DFT results

At the HSEsol level, TiNbCo2Cu (space group Pmc21) shows a calculated band gap Eg of 0.00 eV.
At the DFT-PBEsol level, MgZn3O4 (space group P21/m) shows a calculated band gap Eg of 1.56 eV. Experimentally, Mg0.25Zn0.75O (alloy, wurtzite, P63mc) has a band gap of 3.8 eV (film, 300 K, optical absorption).
According to HISS, the (11-20) Ag6Cu surface (space group #166) (d_slab = 4.3 Å) has a calculated band gap Eg of 0.00 eV.
At the hybrid DFT (HSE06) level, the (11-20) AgBr3 surface (space group #166) (d_slab = 12.5 Å) shows a calculated band gap Eg of 1.46 eV.